PBEsol gives Pb$_3$FeNb$_2$O$_9$ (space group P$\bar{3}$m1) a mean atomic volume of 12.9 Å³ per atom.

r²SCAN gives Mo2IrNi (space group I4/mmm) a mean atomic volume of 13.9 Å³ per atom.

r2SCAN+rVV10 predicts that CuAu2Zn (space group I-4m2) has a mean atomic volume of 15.0 Å³ per atom.

r²SCAN predicts that TaNbWMo (space group I4/mmm) has a mean atomic volume of 16.7 Å³ per atom.

r2SCAN+rVV10+SOC predicts that ZnPb$_3$S$_3$Se (space group R3m) has a mean atomic volume of 24.9 Å³ per atom.

MACE-MPA-0+D3(BJ) (machine-learned potential) predicts that MgCd$_2$ZnTe$_4$ (space group Cm) has a mean atomic volume of 33.0 Å³ per atom.

r²SCAN gives TiS (space group P63/mmc) (-1.2% uniaxial strain along [1-100]) a mean atomic volume of 14.8 Å³ per atom. When unstrained TiS (P63/mmc) is measured, the volume is 15.18 Å³/atom (diffraction).

LDA gives CrAl$_3$ (space group I4/mmm) a mean atomic volume of 13.7 Å³ per atom.